Computed values

* ZnAgPS4 (Pna2_1, #33): HSE06 ε_∞ 5.41, n 2.33, birefringence δ 0.052, normal-incidence reflectivity from ε_∞ 0.159, optical polarizability 20.8 Å³ per formula unit
* Ca2CrNbO6 (P21/c): r2SCAN+U and HSE06 ε_∞ 4.63, ε_ion 17.6, n 2.15, birefringence δ 0.016, normal-incidence reflectivity from ε_∞ 0.134, optical polarizability 15.0 Å³ per formula unit
* MgCaBaSbP (Cmc2_1, #36): r2SCAN and r2SCAN+rVV10 ε_∞ 8.25, ε_ion 7.10, n 2.87, birefringence δ 0.031, normal-incidence reflectivity from ε_∞ 0.234, optical polarizability 25.4 Å³ per formula unit
* LiAlTe2 (I-42d): r2SCAN and r2SCAN+rVV10 ε_∞ 5.60, ε_ion 2.01, n 2.37, birefringence δ 0.054, normal-incidence reflectivity from ε_∞ 0.165, optical polarizability 17.1 Å³ per formula unit
* RbVOF3 (Pbam): r2SCAN+U and HSE06 ε_∞ 2.29, ε_ion 4.17, n 1.51, birefringence δ 0.040, normal-incidence reflectivity from ε_∞ 0.042, optical polarizability 6.92 Å³ per formula unit
* thallium selenoiodide (P4/mnc, #128): HSE06 ε_∞ 6.86, n 2.62, birefringence δ 0.105, normal-incidence reflectivity from ε_∞ 0.200, optical polarizability 63.7 Å³ per formula unit
* CuRhGeS4 (Imma): r²SCAN ε_∞ 12.3, ε_ion 3.26, n 3.51, birefringence δ 0.084, normal-incidence reflectivity from ε_∞ 0.310, optical polarizability 22.8 Å³ per formula unit
* V3NiO8 (C2, #5): r2SCAN+U and HSE06 ε_∞ 3.41, ε_ion 3.40, n 1.85, birefringence δ 0.054, normal-incidence reflectivity from ε_∞ 0.088, optical polarizability 24.6 Å³ per formula unit
* cesium difluorophosphate (Pnma, #62): HSE06 ε_∞ 2.06, n 1.44, birefringence δ 0.044, normal-incidence reflectivity from ε_∞ 0.032, optical polarizability 7.16 Å³ per formula unit
* orthorhombic perovskite sodium nickel fluoride: HSE06 ε_∞ 2.21, n 1.49, birefringence δ 0.003, normal-incidence reflectivity from ε_∞ 0.038, optical polarizability 3.87 Å³ per formula unit [measured: refractive index 1.462 (at 589 nm)]
* Hf2Sc2O7 (C2/m, #12): r²SCAN ε_∞ 3.74, ε_ion 9.99, n 1.93, birefringence δ 0.063, normal-incidence reflectivity from ε_∞ 0.101, optical polarizability 18.1 Å³ per formula unit
* thallium manganese chloride (Pnma, #62): HSE06 ε_∞ 3.82, n 1.95, birefringence δ 0.023, normal-incidence reflectivity from ε_∞ 0.104, optical polarizability 14.2 Å³ per formula unit [measured: TlMnCl3 (G0, cubic perovskite, Pm-3m): refractive index 1.9459 (at 577 nm, 337 K)]
* Ga(NH3)F3 (Aem2): HSE06 ε_∞ 2.23, n 1.49, birefringence δ 0.008, normal-incidence reflectivity from ε_∞ 0.039, optical polarizability 4.87 Å³ per formula unit
* La2ZnZrO6 (R-3): r²SCAN (remark: has imaginary modes) ε_∞ 4.69, n 2.17, birefringence δ 0.117, normal-incidence reflectivity from ε_∞ 0.136, optical polarizability 17.5 Å³ per formula unit, highest polar longitudinal optical phonon frequency 651 cm^-1
* MgInMoF6 (P-31c): HSE06 ε_∞ 2.46, n 1.57, birefringence δ 0.004, normal-incidence reflectivity from ε_∞ 0.049, optical polarizability 11.9 Å³ per formula unit
* Sc4Sr3O9 (R3, #146): r²SCAN ε_∞ 4.01, ε_ion 27.7, n 2.00, birefringence δ 0.045, normal-incidence reflectivity from ε_∞ 0.111, optical polarizability 26.2 Å³ per formula unit
* Sr7Hf(BO3)6 (R-3): HSE06 ε_∞ 2.87, n 1.69, birefringence δ 0.021, normal-incidence reflectivity from ε_∞ 0.066, optical polarizability 38.9 Å³ per formula unit
* Sr2Cu(PO4)2 (C2/m): r2SCAN and HSE06 ε_∞ 2.65, ε_ion 3.79, n 1.63, birefringence δ 0.077, normal-incidence reflectivity from ε_∞ 0.057, optical polarizability 15.7 Å³ per formula unit
* Cu2As4S3Cl2 (P21/m): HSE06 ε_∞ 5.84, n 2.42, birefringence δ 0.163, normal-incidence reflectivity from ε_∞ 0.172, optical polarizability 35.9 Å³ per formula unit
* PdK2Se2 (Immm, #71): r2SCAN and r2SCAN+rVV10 ε_∞ 5.92, ε_ion 3.12, n 2.43, birefringence δ 1.091, normal-incidence reflectivity from ε_∞ 0.174, optical polarizability 19.6 Å³ per formula unit
* BaCa2Y6O12 (P-6): r²SCAN ε_∞ 3.92, ε_ion 17.7, n 1.98, birefringence δ 0.031, normal-incidence reflectivity from ε_∞ 0.108, optical polarizability 35.9 Å³ per formula unit
* TlBS3 (P2_1/c, #14): HSE06 ε_∞ 5.51, n 2.35, birefringence δ 0.154, normal-incidence reflectivity from ε_∞ 0.162, optical polarizability 15.8 Å³ per formula unit
* InBa3B9O18 (P6_3/m, #176): r²SCAN (remark: has imaginary modes) ε_∞ 2.88, n 1.70, birefringence δ 0.111, normal-incidence reflectivity from ε_∞ 0.067, optical polarizability 33.8 Å³ per formula unit, highest polar longitudinal optical phonon frequency 1526 cm^-1
* Ba4P2S (Fd-3m, #227): HSE06 ε_∞ 4.72, n 2.17, birefringence δ 0.000, normal-incidence reflectivity from ε_∞ 0.137, optical polarizability 38.7 Å³ per formula unit
* Cr4NiZnS8 (F-43m, #216): HSE06 ε_∞ 8.22, n 2.87, birefringence δ 0.000, normal-incidence reflectivity from ε_∞ 0.233, optical polarizability 41.3 Å³ per formula unit
* zinc aluminate spinel (Fd-3m, #227): r²SCAN ε_∞ 3.22, ε_ion 5.38, n 1.80, birefringence δ 0.000, normal-incidence reflectivity from ε_∞ 0.081, optical polarizability 6.70 Å³ per formula unit [measured: refractive index 1.8 (gahnite, at 589 nm)]
* MoMgF6 (R-3, #148): HSE06 ε_∞ 2.21, n 1.49, birefringence δ 0.011, normal-incidence reflectivity from ε_∞ 0.038, optical polarizability 7.27 Å³ per formula unit
* Ba3GeS5 (Pnma, #62): r2SCAN and r2SCAN+rVV10 ε_∞ 4.97, ε_ion 8.42, n 2.23, birefringence δ 0.039, normal-incidence reflectivity from ε_∞ 0.145, optical polarizability 33.5 Å³ per formula unit
* CuMg(SO4)2 (P21/c): r2SCAN and HSE06 ε_∞ 2.68, ε_ion 3.54, n 1.64, birefringence δ 0.079, normal-incidence reflectivity from ε_∞ 0.058, optical polarizability 11.9 Å³ per formula unit
* sodium manganese pyrophosphate (P-1, #2): HSE06 ε_∞ 2.52, n 1.59, birefringence δ 0.012, normal-incidence reflectivity from ε_∞ 0.052, optical polarizability 11.6 Å³ per formula unit
* Sr2CoIrO6 (P-1): r2SCAN+U and HSE06 ε_∞ 6.64, ε_ion 13.0, n 2.58, birefringence δ 0.205, normal-incidence reflectivity from ε_∞ 0.194, optical polarizability 19.2 Å³ per formula unit
* 15R-silicon carbide: HSE06 ε_∞ 6.44, n 2.54, birefringence δ 0.039, normal-incidence reflectivity from ε_∞ 0.189, optical polarizability 3.18 Å³ per formula unit [measured: electronic permittivity 6.52 (15R, in the basal plane, 300 K), refractive index 2.65 (15R, in the basal plane); SiC (15-layer polytype, R3m): size of the birefringence 0.0474 (doped, at 584 nm, interference fringes in a prism)]